| compound | space group | system | lab value | method | remark | result |
|---|---|---|---|---|---|---|
| L12 Fe3Ge | - | - | ordered moment 2.2 μB (for Fe, magnetization and Mossbauer spectroscopy) | DFT (LDA) | - | electronic density of states near the Fermi level (within about 0.2 eV) 1.070 states/eV per atom; avg. Fermi velocity vF 1.950 10⁵ m/s; spin polarization near EF -45.52 %; largest local spin magnetic moment μ_spin 1.934 μB |
| Zr4AlIn | P-6m2 | - | - | DFT-PBE | - | electronic density of states near the Fermi level (within about 0.2 eV) 1.001 states/eV per atom |
| Fe1 Mn1 | P4/mmm | - | - | PBE+rVV10L | doubtful | electronic density of states near the Fermi level (within about 0.2 eV) 1.551 states/eV per atom; avg. Fermi velocity vF 3.185 10⁵ m/s; direction-averaged ωp 6.898 eV; in-plane Drude plasma frequency 6.893 eV; free-carrier plasma energy in the c direction 6.908 eV; bulk resistivity × MFP, directional mean 4.341 10⁻¹⁶ Ω m² |
| C1 Nb1 Si1 Ta1 | R3m | on the lattice of HfTaCSi | - | DFT-PBE | - | electronic density of states near the Fermi level (within about 0.2 eV) 0.690 states/eV per atom; avg. Fermi velocity vF 4.873 10⁵ m/s |
| Nb1 O6 Sr2 Ti1 | P4/mmm | +0.75% shear strain between [110] and [001] | - | DFT-PBE | - | electronic density of states near the Fermi level (within about 0.2 eV) 0.204 states/eV per atom; strain energy per atom 0.188 meV atom⁻¹; τ_shear 0.627 GPa |
| Mn2RuCo | Pmmm | - | - | DFT (r2SCAN) | - | electronic density of states near the Fermi level (within about 0.2 eV) 0.948 states/eV per atom; avg. Fermi velocity vF 3.277 10⁵ m/s; spin polarization near EF 36.23 %; largest local spin magnetic moment μ_spin 2.865 μB |
| Pt3 Ru5 | P-6m2 | - | - | optB88-vdW | - | electronic density of states near the Fermi level (within about 0.2 eV) 1.123 states/eV per atom |
| ZnGeTe2 | R-3m | - | - | SCAN | - | electronic density of states near the Fermi level (within about 0.2 eV) 0.293 states/eV per atom; avg. Fermi velocity vF 7.938 10⁵ m/s |
| Al3 Ni5 | Cmmm | on the lattice of Ni5Ga3 | - | DFT-PBE | - | electronic density of states near the Fermi level (within about 0.2 eV) 0.457 states/eV per atom |
| ZrTiN2 | P4/mmm | +2.4% biaxial strain in the (001) plane | - | DFT-PBE | - | electronic density of states near the Fermi level (within about 0.2 eV) 0.451 states/eV per atom; avg. Fermi velocity vF 6.840 10⁵ m/s; strain energy per atom 19.80 meV atom⁻¹; average in-plane stress (σxx + σyy)/2 (tensile > 0) 11.91 GPa |
| Co3 Ni3 Pt2 | Pm | - | - | DFT-PBE | - | electronic density of states near the Fermi level (within about 0.2 eV) 1.108 states/eV per atom; spin polarization near EF -70.60 %; largest local spin magnetic moment μ_spin 1.880 μB |
| In2 Li1 Ru1 | Fm-3m | +4.5% biaxial strain in the (110) plane, other dimensions held | - | DFT (LDA) | - | electronic density of states near the Fermi level (within about 0.2 eV) 0.525 states/eV per atom; avg. Fermi velocity vF 6.117 10⁵ m/s; strain energy per atom 49.17 meV atom⁻¹; average in-plane stress (σxx + σyy)/2 (tensile > 0) 9.703 GPa |